compound & symmetry & measured & method & result \\
\hline
KNO₃ & R3m, #160 & volume = 15.92 Å³/atom (diffraction) & HSE06 hybrid DFT & V/N 16.1 Å³ per atom \\
TlBa₄S₅ & I4/m, #87 & - & DFT-LDA & 1/α at 30.4 nm (TDDFT) 62.2 nm; 1/α at 58.4 nm (TDDFT) 8.4 nm; 30.4 nm reflectivity calculated with time-dependent DFT 0.39 %; 58.4 nm reflectivity calculated with time-dependent DFT 9.0 %; absorption length ratio L_abs(30.4 nm)/L_abs(58.4 nm) 7.4 \\
Hg₂AsCl & Pmma, #51 & - & r²SCAN with spin-orbit coupling & VB-edge spin splitting Δv from r2SCAN 0.000 meV; αR (VBM, r2SCAN) 0.00 eV Å; CB-edge spin splitting Δc from r2SCAN 0.000 meV; Rashba parameter at the conduction band minimum (r2SCAN) 0.00 eV Å; r2SCAN VBM valley splitting 0.000 meV \\
Sn₃SeS₂ & P2₁, #4 & - & HSE06 hybrid DFT & net spin moment 0.00 μ_B/atom \\
LiB3N3I & P3 & - & rev-vdW-DF2 & V/N 14.9 Å³ per atom \\
Ba(SeH)I & Pnma, #62 & - & r²SCAN+rVV10 & E_f -1.40 eV/atom \\
Li₈Hg & P-31m, #162 & - & r²SCAN, for the best-conducting or the mean polarisation & energy of the lowest-lying plasmon mode for the most conducting or the mean polarization 8.39 eV \\
KNaLuF₅ & C2/m, #12 & - & HSE06 hybrid DFT & theoretical bandgap energy 8.56 eV \\